Simulation summary

* rock-salt TiC, type: zinc blende: the relaxation of a second structure type (r²SCAN) computed density-functional electronic gap in the B3 (zinc blende) structure 0.70 eV
* Sn3PdSr (I4mm): the RPA on formation and cohesion (on r²SCAN's orbitals) cohesive energy E_coh from ACFDT-RPA 3.62 eV/atom
* CeYRh4 (F-43m), compare: mixture: RPBE volume V from the Hammer–Hansen–Nørskov functional (RPBE) 18.44 Å^3/atom, E_form (GGA-RPBE) -0.700 eV/atom
* Al2Cd3Si3O12 garnet: PBE0 atomic volume 10.3 Å^3/atom; vs expt.: volume = 10.16 Å³/atom (diffraction)
* CrYB4 (Pbam): r²SCAN+rVV10 atomic volume 9.8 Å^3/atom; vs expt.: volume = 9.87 Å³/atom (diffraction)
* InRu3V2 (P4/mmm): r2SCAN meta-GGA shear elastic modulus 91 GPa, E 239 GPa
* Pd3Sr4Ge (Pmm2): r2SCAN meta-GGA shear elastic modulus 15 GPa, E 39 GPa
* (0 1 1)-oriented AlCoSi surface (P2_1/m), NSP calculation: r2SCAN meta-GGA work function 4.41 eV
* Pt2La (Cmmm): r2SCAN meta-GGA compression modulus 115 GPa
* Sr3GaB3O9 (R-3): HSE06 hybrid DFT computed energy band gap 6.24 eV
* AgYBaTe3 (Cmcm): r²SCAN+rVV10 computed smallest direct gap 1.34 eV
* CoTe2O5 (Pnma): r²SCAN+U net magnetic moment μ 0.00 μB per atom
* thiospinel Ti2CuS4: r2SCAN meta-GGA atomic volume 17.8 Å^3/atom; vs expt.: volume = 17.89 Å³/atom (293 K, diffraction)
* AlCuTe2 (I-42d): r2SCAN meta-GGA atomic volume 27.4 Å^3/atom
* NaCl-type SiTe: HSE06 hybrid DFT computed energy band gap 0.00 eV; vs expt.: SiTe (amorphous): optical gap = 1.24 eV (mobility edge to mobility edge transition, pump-probe reflectivity)
* Ga5Hf3 (Cmcm): r2SCAN meta-GGA atomic volume 17.2 Å^3/atom
* GaAg2BSe4 (P1): r²SCAN+rVV10 compression modulus 58 GPa
* (1 2 0)-oriented AlSI surface (Pca2_1): r2SCAN meta-GGA surface energy γ 0.12 J m⁻²
* Fe5Li2Si5O16 (P1): r²SCAN+U (remark: the magnetic order is undecided) net magnetic moment μ 0.14 μB per atom
* Ga2Sc4O9 (P2_1/c): r2SCAN meta-GGA atomic volume 11.8 Å^3/atom
* Pd7Mn3 (I4/mmm): r2SCAN meta-GGA density 10.19 g/cc, decomposition energy ΔEd (compound minus competing phases) 13 meV/atom, E_coh 4.24 eV/atom, DOS at EF 0.72 per eV per atom
* Ni2MgO3 (I4/mmm): r2SCAN meta-GGA atomic volume 9.1 Å^3/atom
* Ta2Hf2C3 (R-3m): DFT (PBEsol) shear elastic modulus 177 GPa, E 431 GPa
* K2HgSnSe4 (I-42m): AFQMC on cohesion (with the RPA's size correction) AFQMC cohesive energy 2.88 eV/atom, correlation share of E_coh 45 %
* cubic spinel In2ZnO4: r2SCAN meta-GGA shear elastic modulus 64 GPa, E 170 GPa
* (1 1 1)-oriented HgRb4S3 surface (Cc): r2SCAN meta-GGA (remark: perhaps lowered by a distortion) surface energy γ 0.23 J m⁻²
* Hf3YN4 (Cmmm): r2SCAN meta-GGA net magnetic moment μ 0.00 μB per atom
* ThMg2 (Fd-3m), (100) surface: r2SCAN meta-GGA surface energy γ 1.11 J m⁻²
* topaz (Al2SiO4F2): diffusion Monte Carlo on cohesion (with LDA's fixed nodes, against r²SCAN) diffusion Monte Carlo correction to the cohesive energy 0.00 eV/atom
* rock-salt YAs (Fm-3m): r2SCAN meta-GGA density 5.51 g/cc, decomposition energy ΔEd (compound minus competing phases) -292 meV/atom, E_coh 5.31 eV/atom, DOS at EF 0.08 per eV per atom; vs expt.: density = 5.59 g/cm³ (cubic), cohesive energy = 5.405 eV per atom (heats of formation)
* Rh2LaB2 (Fddd): r2SCAN meta-GGA net magnetic moment μ 0.00 μB per atom
* Al2SbAs (P-4m2): HSE06 hybrid DFT computed energy band gap 1.33 eV